Al4In2WO12 (P1) | GGA-PBEsol | cell volume per atom 10.3 Å³/atom
(112̄0)-oriented NbWCN surface (P3m1), film thickness 4.4 Å | GGA-PBE | specific surface energy 3.20 J/m^2
WMoO₄ (Cm) | HSE | calculated direct gap E_g,dir 2.201 eV
CuInSeS (Cc) | r²SCAN (remark: doubtful: the gap is so narrow that the bands may be inverted) | electron effective mass 0.06 m_e
MgCdZnO₃ (Cm), Va_Mg⁰, 24-atom supercell at +1% equibiaxial strain parallel to (112̄0), pure elements as reservoirs | PET-OMat-S (machine-learned potential) | ΔE_f 7.07 eV
Ta₂NbC₃ (Immm) | GGA-PBEsol | E_form -0.67 eV/atom
In₃Al₃PAs₅ (P3m1), Va_In⁰ (site 1 of 3), 36-atom supercell | HSE (remark: doubtful: the moment doesn't fit the electron count, so bands are partly filled on this k-mesh) | calculated maximum bandgap in the neighbourhood of the Fermi energy 0.608 eV | calculated gap between the highest occupied and lowest unoccupied levels 0.000 eV | M_tot per cell 2 μB | largest local spin magnetic moment μ_spin 0.359 μB
(010)-oriented CoNiGeSi surface (Pmc2₁), film thickness 11.6 Å | GGA-PBEsol | E_vac − E_F 4.39 eV
Li₂TaNbO₆ (R3), Va_Nb⁰, 40-atom cell, chemical potentials of the pure elements | revPBE (remark: doubtful: it includes the strain energy of another functional's geometry) | ΔE_f 16.66 eV
magnesium oxide (F4̄3m) | RPBE | cell volume per atom 12.9 Å³/atom [experiment: MgO (Fm-3m): volume 9.34 Å³/atom (296 K, diffraction)]
MgCdZn2S4 (P3m1), (11-20) surface, 5.9 Å film | revPBE | electron affinity 3.35 eV
TiGe₂O₆ (C2) | GGA-PBEsol (remark: doubtful) | electron effective mass 1.20 m_e
Al₈C₃Si₃ (Cm) | GGA-PBEsol (remark: doubtful: it includes the strain energy of another functional's geometry) | E_form 0.19 eV/atom
Ag (Fm-3m), (110) surface, 7.2 Å film | EAM (force field) | specific surface energy 0.76 J/m^2 [experiment: Ag (Fm-3m): mean surface energy 1.14 J/m² (crystal-vapor)]
Zr₃TaC₄ (Pm3̄m) | PET-OMAD-S (machine-learned potential) | Hill shear modulus 159.4 GPa | VRH Young's modulus 390.2 GPa | mixing enthalpy with respect to Fm3̄m TaC and Fm3̄m ZrC -37.04 meV atom⁻¹ | Poisson's ratio (Voigt–Reuss–Hill average) 0.224 | speed of sound (longitudinal, polycrystalline) 7.230 km s⁻¹ | polycrystalline transverse sound velocity 4.312 km s⁻¹
(111)-oriented CaF2-type nickel disilicide surface, film thickness 15.6 Å | PET-OMat-S (machine-learned potential) | specific surface energy 1.10 J/m^2
Ti₄Mo₄C₅ (Cm), Va_Ti⁰ (site 1 of 3), 26-atom cell, chemical potentials of the pure elements | r²SCAN (remark: doubtful: it includes the strain energy of another functional's geometry) | ΔE_f 4.75 eV
HfS2, sheet | DFT-LDA | electron affinity 5.41 eV
KInSn (F4̄3m), Sn_In⁰, 24-atom cell, chemical potentials of the pure elements | optB88-vdW (remark: doubtful: it includes the strain energy of another functional's geometry) | ΔE_f 0.00 eV
SrCa3O4 (R-3m), (11-20) surface, 6.9 Å film | GGA-PBEsol | specific surface energy 1.37 J/m^2
Ta₃MoS₈, sheet | MACE-MPA-0 (machine-learned potential) (remark: doubtful: the cell and its end members may not have kept one structure) | alloy formation energy referenced to the corresponding MoS₂ and TaS₂ sheets -4.219 meV atom⁻¹
Ti₂SiSn (Pmn2₁) | PET-MAD-S 1.6 (machine-learned potential) | bulk modulus 110 GPa
VCoSi (Pnma) | GGA-PBE | cell volume per atom 12.0 Å³/atom [experiment: volume 12.23 Å³/atom (293 K, diffraction)]
Sn₄SSe₇, Va_Sn⁰ (site 4 of 4) in a sheet, 36-atom cell, chemical potentials of the pure elements | GGA-PBE | ΔE_f 3.87 eV
(100)-oriented alpha-cristobalite silica surface, film thickness 5.0 Å | PBE+D3(BJ) | electron affinity 2.77 eV [experiment: SiO2 (amorphous): electron affinity 0.9 eV (300 K, approximate)]
Fe2Pt8Co5Ni (I-42m) | SevenNet-l3i5 (machine-learned potential) | cell volume per atom 13.3 Å³/atom
InGa2AsSb2 (P3m1) | BLYP | near-Fermi-level density of states (DOS, window half-width ≈ 0.4 eV) 0.076 states/eV per atom
(101̄1)-oriented hcp rhodium surface (P6₃/mmc), film thickness 8.3 Å | optB88-vdW | near-Fermi-level density of states (DOS, window half-width ≈ 0.2 eV) 1.790 states/eV per atom
BiSbSe2Te (R3m), P substituting for Te, 1 in 7 | rVV10 | ΔE_sub 1.22 eV
MgHgSeTe (R3m), (11-20) surface, 4.4 Å film | HSE06@PBE | calculated direct gap E_g,dir 2.824 eV
MoH (P42/mmc), F substituting for H, 6.25% F | GGA-PBEsol | length of lattice vector a 2.959 Å | unit cell dimension c 4.345 Å | doped-site bond distance d_avg, averaged over the 4 nearest neighbours 2.145 Å | change in average atomic volume 2.899 %
(010)-oriented Ag₂CuSn surface (Pm), film thickness 16.0 Å | GGA-PBEsol | average nearest-neighbour interatomic distance 2.738 Å | film thickness measured between the outermost atomic centers 14.11 Å | shortest interatomic distance 2.625 Å